DFT results

Formula, Symmetry, Case, measured, Theory, Result
K7SrAl8O15N, No. 2, -, -, r2SCAN meta-GGA, net spin moment 0.00 μ_B/atom
Li2GaRhTi2O8, P212121, -, -, r2SCAN meta-GGA, volume per atom 10.2 Å3/atom
La3Ni6Zn5, Immm, -, -, r2SCAN meta-GGA, shear modulus μ 25 GPa; Young's modulus 70 GPa
Li3CdSbO5, No. 2, -, -, r2SCAN meta-GGA, density ρ 5.35 g/cm3; ΔE vs. competing phases 30 meV atom⁻¹; cohesive energy (E_coh) 4.09 eV per atom
α-GaO(OH), No. 62, -, "formation enthalpy -705.1 kJ/mol (powder, from solubility measurements and heat-capacity entropy)", r²SCAN+rVV10, ΔE_f -1.78 eV per atom
TaS (001), No. 129, -, -, r²SCAN+rVV10, E_vac − E_F 4.84 eV
Mg6TiSe8, Fm-3m, -, -, r²SCAN+rVV10, net spin moment 0.00 μ_B/atom
Cu2VBr5, No. 8, -, -, r2SCAN meta-GGA, net spin moment 0.25 μ_B/atom
Na2Bi2HfTi2O10, P21/c, -, -, "r²SCAN+rVV10, without spin-orbit coupling, averaged at 300 K, over all directions", direction-averaged hole mass 6.36 mₑ
PbGe2O5, P21/c, -, -, HSE06 hybrid DFT, ΔE_f -1.55 eV per atom
eta-MgZn2 (10-10), -, slab: large, -, the study of adsorption in BEEF-vdW (on RPBE's structures), standard deviation of the chlorine adsorption energy over the BEEF-vdW ensemble 0.24 eV; BEEF-vdW uncertainty in the adsorption energy of OH 0.34 eV; Bayesian error estimate (BEEF-vdW) for the difference in chlorine and OH adsorption energies 0.14 eV
NiZn3 (11-1), No. 8, non-spin-polarized, -, r2SCAN meta-GGA, surface energy γ 1.48 J m-2
elpasolite Rb2NaCrF6, -, -, -, r²SCAN+U, ΔE_f -3.15 eV per atom
HgAl2SiO6 (100), No. 14, -, -, r2SCAN meta-GGA, surface energy γ 0.96 J m-2
Na3CaPt6B2, P6/mmm, -, -, r2SCAN meta-GGA, density ρ 10.32 g/cm3; ΔE vs. competing phases 60 meV atom⁻¹; cohesive energy (E_coh) 4.86 eV per atom; density of states at the Fermi level 0.27 per eV per atom
Bi2CdO4 (001), No. 139, -, -, r2SCAN meta-GGA, surface energy γ 0.08 J m-2